{"formula": "In₂YN₃", "sg": "Immm", "case": "-0.8% biaxial strain in the (001) plane", "xc": "PBE", "longest N–X distance (X = first-shell neighbor) [Å]": 2.405, "ε_⊥ (normal to the (001) plane) [%]": 0.466}
{"formula": "MnFeSb", "sg": "P-62m", "case": "on the lattice of MnFeAs", "xc": "SCAN", "D(E) averaged from about 0.2 eV below to about 0.2 eV above E_F [states/eV per atom]": 0.294, "DOS spin polarization near E_F [%]": -1.22, "maximum atom-resolved spin moment [μB]": 3.171}
{"formula": "Sn₃HfO₈", "sg": "C2/m", "xc": "PBEsol", "d_min(Hf–first shell) [Å]": 2.072, "longest Hf–X distance (X = first-shell neighbor) [Å]": 2.077}
{"formula": "NbP", "sg": "I41md", "xc": "LDA", "Hill shear modulus [GPa]": 117.0, "VRH-averaged elastic modulus E [GPa]": 296.3, "single-crystal elastic constant C11 [GPa]": 359.3, "single-crystal elastic constant C12 [GPa]": 175.1, "single-crystal elastic constant C13 [GPa]": 142.5, "single-crystal elastic constant C33 [GPa]": 283.8, "experimental value": "C11 = 350 GPa (tetragonal non-centrosymmetric, single crystal, 77 K, ultrasound pulse-echo), C33 = 280 GPa (tetragonal, 1.8 K, ultrasound pulse-echo with density)"}
{"formula": "TaWTiC₃", "sg": "P3m1", "case": "-0.5% biaxial strain in the (0001) plane", "xc": "PET-MAD-S 1.6 (machine-learned potential)", "ΔE vs. the undeformed cell [meV atom⁻¹]": 0.688, "mean biaxial stress (tension positive) [GPa]": -2.074}
{"formula": "Al₃GaIn₄N₈", "sg": "Cm", "case": "+0.5% biaxial strain in the (001) plane", "xc": "PET-OMat-S (machine-learned potential)", "atomic volume [Å³/atom]": 13.4}
{"formula": "body-centered cubic niobium", "case": "at 2 GPa", "xc": "PBE", "computed VBM–CBM gap [eV]": 0.00, "experimental value": "Nb (Im-3m) at ambient pressure: band gap = 0 eV (a metal, no gap)"}
{"formula": "CaTi2O5", "sg": "Cmcm", "xc": "PBE", "remark": "doubtful: it includes the strain energy of another functional's geometry", "heat of formation [eV per atom]": -3.06}